First-principles data

PET-OMat-S (machine-learned potential) run on BaCa3Pd (I4mm), (100) surface, 11.4 Å film finished: surface energy per unit area = 0.37 J/m^2
r²SCAN run on MgGa2GeN4 (I-42m), (100) surface, 9.2 Å film finished: ionisation energy = 6.09 eV
HSE06 run on orthorhombic strontium palladium platinum oxide SrPdPt2O6 (Cmmm, #65), palladium-site bismuth (BiPd), 1 in 4 (remark: doubtful: a missing or small moment may come from starting with too little spin, or none) finished: calculated energy gap between occupied and unoccupied states = 0.000 eV
GGA-PBEsol run on rhombohedral intermetallic CoPt4 (R-3m, #166) finished: softest optical mode frequency at q = 0 (negative if unstable) = 46.74 cm^-1
r2SCAN+SOC run on trigonal Hf3TiSe4Te4 (P3m1, #156), neutral hafnium antisite on the tellurium site (HfTe) (site 4 of 4), 36-atom cell, from the pure elements (remark: doubtful: it includes the strain energy of another functional's geometry) finished: formation enthalpy = 3.65 eV
SG4 run on orthorhombic intermetallic Ta4Mo3Ir (Pmmm, #47) finished: DOS within ~0.4 eV of E_F = 0.545 states/eV per atom
PET-OMat-S+D3(BJ) (machine-learned potential) run on trigonal magnesium zinc molybdenum nitride MgZnMo2N4 (P-3m1, #164), neutral nitrogen vacancy (VN) (next to 3 Mg and 3 Mo), 32-atom cell, from the pure elements finished: formation enthalpy = 3.94 eV
r2SCAN+SOC run on Ta2Co (I4/mcm) finished: DOS within ~0.4 eV of E_F = 0.863 states/eV per atom
r²SCAN run on orthorhombic manganese vanadium platinum carbide Mn4VPtC2 (Immm, #71) (remark: doubtful: the cell and its end members may not have kept one structure) finished: enthalpy of mixing ΔH_mix from the Immm end members V5PtC2 and Mn5PtC2 = 186.0 meV/atom
r2SCAN+rVV10 run on hexagonal manganese iron arsenide MnFeAs(10-10) slab (P-62m, #189), 21.4 Å film finished: vacuum work function = 4.30 eV
GGA-PBEsol run on cubic KAt(001) slab (Fm-3m, #225), 14.4 Å film finished: ionisation energy = 5.48 eV
SevenNet-0 (machine-learned potential) run on full-Heusler Ba2AuSb(110) slab, 14.3 Å film finished: surface energy per unit area = 0.33 J/m^2
DD-r2SCANH run on orthorhombic ordered BaSe0.25Te0.75 (Cmmm, #65), neutral tellurium vacancy (VTe) (site 2 of 2), 32-atom cell finished: net μ_spin per cell = 2 Bohr magnetons, maximum site-projected spin moment = 0.047 Bohr magnetons
rev-vdW-DF2 run on monoclinic InSeF (C2/m, #12) finished: heat of formation = -1.42 eV/atom
BLYP run on barium tin chloride Ba3SnCl2, (010) film, about 10 Å thick (on the ordered crystal's own axes), with Ca for the outermost Ba finished: EA = 2.11 eV
r²SCAN run on tetragonal intermetallic SrAu5Zn(100) slab (I-4m2, #119), 3.6 Å film finished: mean distance to the closest neighbouring atom = 2.789 Å, separation of the film's two opposite outermost atomic planes = 2.748 Å, shortest interatomic contact = 2.615 Å
optPBE-vdW run on L12 TiRh3, titanium-site indium (InTi), 1 in 8 finished: substitution energy E_sub = 2.03 eV
r²SCAN run on triclinic hafnium zirconium carbide Hf2Zr2C3 (P-1, #2), carbon-site oxygen (OC) (next to 3 Hf and 3 Zr), 1 in 12 finished: lattice parameter along the a axis = 3.306 Å, b-axis lattice constant = 5.696 Å, c-axis lattice parameter = 5.714 Å, average bond length at the dopant site (6 nearest neighbors) = 2.340 Å, ΔV_atom/V_atom = -0.699 %
MACE-MPA-0 (machine-learned potential) run on tetragonal ytterbium indium germanide Yb2InGe2 (P4/mbm, #127), indium-site silver (AgIn), 1 in 6 finished: substitution energy E_sub = 0.12 eV
HISS run on orthorhombic intermetallic BaPtZn3(010) slab (Cmc2_1, #36), 18.0 Å film finished: calculated band gap = 0.00 eV
GGA-PBEsol run on tetragonal intermetallic Y3Au2Al (P4/mmm, #123) finished: DOS within ~0.4 eV of E_F = 0.637 states/eV per atom
HSE06+D3 run on SnCdSe2 (R3m) finished: ρ_calc = 5.247 g/cm3, mean distance to the closest neighbouring atom = 2.654 Å, mean Cd–neighbor distance (4 nearest neighbors) = 2.654 Å
HISS+SOC run on tetragonal intermetallic Ba2LaRh(100) slab (P4/nmm, #129), 10.2 Å film finished: calculated band gap = 0.00 eV
r²SCAN run on monoclinic InAlPSb (P2_1/m, #11) finished: DOS within ~0.4 eV of E_F = 0.320 states/eV per atom
r²SCAN run on orthorhombic rubidium copper vanadium sulfide RbCu2VS4 (Ama2, #40), sulfur-site phosphorus (P_S) (next to 2 Cu and 1 V), 1 in 16 finished: calculated largest energy gap near the Fermi level = 0.826 eV, calculated energy gap between occupied and unoccupied states = 0.184 eV; vs measured: undoped RbCu2VS4 (Ama2): band gap = 1.45 eV (optical measurement)
HSE06 run on orthorhombic cadmium aluminum indium oxide CdAlInO4 (Imma, #74) finished: calculated band gap = 3.09 eV
PET-OMat-S+D3(BJ) (machine-learned potential) run on TiSnS4 (P-3m1), neutral Ti-on-Sn antisite, 36-atom cell, from the pure elements finished: formation enthalpy = -2.15 eV
MACE-MPA-0 (machine-learned potential) run on trigonal BaSr2Pb2Nb4O15 (P3m1, #156) finished: heat of formation = -2.68 eV/atom
r2SCAN+rVV10 run on cubic lutetium iron copper oxide LuFe4Cu3O12 (Im-3, #204) (remark: doubtful) finished: DOS within ~0.4 eV of E_F = 0.219 states/eV per atom, spin polarisation in the vicinity of the Fermi level = 23.65 %, maximum site-projected spin moment = 3.455 Bohr magnetons
GGA-PBEsol run on tetragonal calcium cobalt phosphide CaCo2P2(100) slab (I4/mmm, #139), 5.7 Å film finished: vacuum work function = 4.06 eV
GGA-PBEsol run on orthorhombic intermetallic CsKCdSn (Amm2, #38), neutral potassium antisite on the cesium site (KCs), 32-atom cell, from the pure elements finished: formation enthalpy = 0.01 eV
GGA-PBEsol run on orthorhombic strontium magnesium oxide SrMg2O3(100) slab (Immm, #71), 8.3 Å film finished: ionisation energy = 4.17 eV